Calculated properties

K2GeF6 (P63mc); r2SCAN (remark: without LO-TO splitting); highest optical phonon frequency at Γ 639 cm⁻¹; vs experimental value: K2GeF6 (P-3m1): highest zone-centre phonon 630 cm⁻¹ (powder, Raman)
CuNbO3 (R3c); r2SCAN (remark: without LO-TO splitting); highest optical phonon frequency at Γ 800 cm⁻¹
Ag2SeI6 (C2/m, no. 12); r2SCAN+rVV10 (remark: without LO-TO splitting); highest optical phonon frequency at Γ 172 cm⁻¹
AcNaO2 (R-3m, no. 166); r2SCAN (remark: without LO-TO splitting); highest optical phonon frequency at Γ 400 cm⁻¹